First-principles data

IrSe2 (Pnma) by r2SCAN → volume 19.9 Å³/atom; vs experiment: volume 19.35 Å³/atom (diffraction)
tetragonal KN3 (I4/mcm) by r2SCANh → static permittivity 5.2; vs experiment: static permittivity 6.9
C15 Zn2Zr (Fd-3m) by rVV10 → energy of formation -0.29 eV/atom; vs experiment: formation enthalpy -148 kJ/mol (298 K)
CrNaSi2O6 pyroxene by vdW-DF2 → isotropic shear modulus 70.8 GPa, isotropic Young's modulus 177 GPa, isotropic Poisson's ratio 0.247, elastic constant C11 205 GPa, elastic constant C12 81.1 GPa, elastic constant C13 52.1 GPa